First-principles data

According to HSE06, O6 Sr1 Ti1 Y2 [P2<sub>1</sub>] has a calculated lowest direct bandgap of 5.02 eV.
According to HSE06, Cs2 I6 In1 Sc1 [Fm-3m] has a calculated lowest direct bandgap of 2.55 eV.
At the HSE06 level, PbO [R3m] shows a calculated lowest direct bandgap of 0.76 eV. In experiments on PbO (P4/nmm), the smallest direct gap is 2.84 eV (300 K, optical absorption).
At the HSE06 level, Li1 Na2 Sb1 [F-43m] shows a calculated lowest direct bandgap of 1.63 eV, a ρ of 3.16 g/cc and an energy above the lowest-energy combination of other phases of 41 meV/atom.
According to HSE06, Br4 Cl3 P1 [P2<sub>1</sub>/m] has a calculated lowest direct bandgap of 2.97 eV.
According to HSE06, Ba1 O7 S2 [Imm2] has a calculated lowest direct bandgap of 6.97 eV, a ρ of 2.94 g/cc and an energy above the lowest-energy combination of other phases of 90 meV/atom.
According to r2SCAN+U, Ca2 Mn1 O6 Ti1 [P2<sub>1</sub>/c] has a calculated lowest direct bandgap of 2.12 eV.
According to HSE06, TlCaI3 [Pm-3m] has a calculated lowest direct bandgap of 3.76 eV.